First-principles data

Pt2Si (I4/mmm), (101) surface, 9.8 Å film | DFT (PBE) | DOS within ~0.2 eV of EF 0.281 states/eV per atom
MoSi4C5 (R3m), neutral C vacancy (site 4 of 5), 40-atom cell | GFN1-xTB (tight binding) | DOS within ~0.4 eV of EF 0.289 states/eV per atom
Sn2ZrPtS4Se4, neutral Sn on the Se site (next to 2 Sn and 1 Zr) in a sheet, 36-atom cell, from the pure elements | PET-OMAD-S+D3(BJ) (machine-learned potential) | E_f 1.3 eV
TlYS2 (R-3m), (11-20) face, 4.0 Å film | DFT (LDA) | conduction band minimum below the vacuum level 3.4 eV
NbMoReS6 (Cm), sheet, 3 layers | r2SCAN+D3(BJ) (remark: doubtful) | conduction band minimum below the vacuum level 4.7 eV
PdSeS (Pca21), P substituting for S, 12.5% P | rev-vdW-DF2 | lattice constant a 6.910 Å | b 5.829 Å | c-axis length 5.770 Å | mean dopant-site bond length (CN = 3) 2.354 Å
Hf2Zr3TiN6 (P3m1), neutral Ti vacancy, 48-atom cell, from the pure elements | MACE-MPA-0 (machine-learned potential) | E_f 2.9 eV
rutile GeO2 (P42/mnm), (100) surface, 6.6 Å film | DFT (LDA) | ionisation energy 8.7 eV
Cd3Zn5S8 (Pm) | Stillinger-Weber (force field) | isotropic shear modulus μ (Hill approximation) 35.87 GPa | VRH Young's modulus 93.72 GPa | maximum zone-centre phonon frequency ω_max of the modelled cell 463.2 1/cm | Poisson's ratio νH in the Hill approximation 0.306 | longitudinal acoustic velocity (polycrystalline average) 5.389 km s⁻¹ | transverse sound velocity vt of the polycrystalline aggregate 2.847 km s⁻¹
MgZnSe2 (P3m1) | HSE06@PBE | calculated width of the largest electronic gap close to EF 2.564 eV | calculated gap between the highest occupied and lowest unoccupied levels 2.564 eV
CaAlSi, (11-20)-cut slab, about 10 Å thick (on the ordered crystal's own axes) | PBE+D4 | work function Φ 4.1 eV
Ti2SnGeO8 (P-1) | DFT (PBEsol) | calculated bandgap energy 1.5 eV
Ba3Sr3GaBiO2 (P-4m2) | DFT (PBE) | atomic volume 30 Å³/atom
Cd2AsBr (P3m1), Sb substituting for Cd (4-fold site), 1 in 18 | PBE0 (remark: doubtful) | total magnetization of the cell 1 μ_B
Ag3CuAu2In2 (Pmm2) | r2SCAN+rVV10 (remark: doubtful: it includes the strain energy of another functional's geometry) | enthalpy of formation 0.0 eV per atom
TiSi2O6 (C2) | revPBE (remark: doubtful: it includes the strain energy of another functional's geometry) | mixing enthalpy with respect to P3121 SiO2 and P3121 TiO2 3.739 meV/atom
Bi2Sb2TeSe5, 2D form | hybrid DFT (HSE06) | conduction band minimum below the vacuum level 4.9 eV
TiGe2O6 (C2), (001) face, 17.3 Å film | DFT (PBEsol) | surface energy γ 0.5 J m-2
KLiNb2O6 (R3) | DFT (r2SCAN) (remark: doubtful) | hole effective mass (harmonic mean over directions) 2.253 m_e
brookite TiO2, (010) face, 9.3 Å film | DFT (PBE) | ionisation energy 7.9 eV; vs measured: TiO2 (phase not stated): ionisation energy 7.3 eV
RuGe (Pm-3m), (110) face, 12.7 Å film | DFT (PBEsol) | average distance from each atom to its closest neighbor 2.545 Å | height difference between the highest and lowest nuclei in the film 10.85 Å | shortest interatomic distance 2.482 Å
KBiO3 (R-3) | HSE06@PBE | calculated bandgap energy 2.4 eV; vs measured: KBiO3 (phase not stated): band gap 2.04 eV
Mo3B2 (P4/mbm), neutral H interstitial, 30-atom cell, B-rich | optB86b-vdW (remark: doubtful: it includes the strain energy of another functional's geometry) | E_f 0.9 eV
Fe2O3 (R-3c), (0001) face, 8.8 Å film | DFT (r2SCAN) (remark: doubtful: it includes the strain energy of another functional's geometry) | surface energy γ 0.5 J m-2; vs measured: Fe2O3 (haematite, R-3c): mean surface energy 1.357 J/m² (surface free energy in vacuo)
K2Sn2O3 (R-3m) | DFT (PBEsol) | enthalpy of formation -1.5 eV per atom
YHfFe4 (F-43m), neutral Y vacancy, 24-atom cell | DFT (PBEsol) | DOS within ~0.4 eV of EF 0.982 states/eV per atom | spin polarization ratio near the Fermi energy -7.30 % | total magnetization of the cell 22.82 μ_B | maximum spin magnetic moment on a single atom 1.914 μ_B
CdCl2 (P-4m2), sheet, 1 layer | r2SCAN+D3(BJ) (remark: doubtful) | hole effective mass (harmonic mean over directions) 1.694 m_e
CrPAs (C2/m), (100) face, 14.6 Å film | DFT (r2SCAN) (remark: doubtful) | work function Φ 4.7 eV
Sn3SiO8 (P2) | DFT (r2SCAN) | atomic volume 11 Å³/atom
ThB6 (Pm-3m) | SevenNet-0 (machine-learned potential) | atomic volume 10 Å³/atom; vs measured: volume 9.80 Å³/atom (diffraction)
W2TeCrO12 (Pm) | PET-MAD-S 1.6 (machine-learned potential) | atomic volume 13 Å³/atom
Ga6TeSe5, 2D form | DFT (LDA) (remark: doubtful: it includes the strain energy of another functional's geometry) | mixing enthalpy ΔH_mix with respect to GaSe and GaTe in the same 2D structure 5.887 meV/atom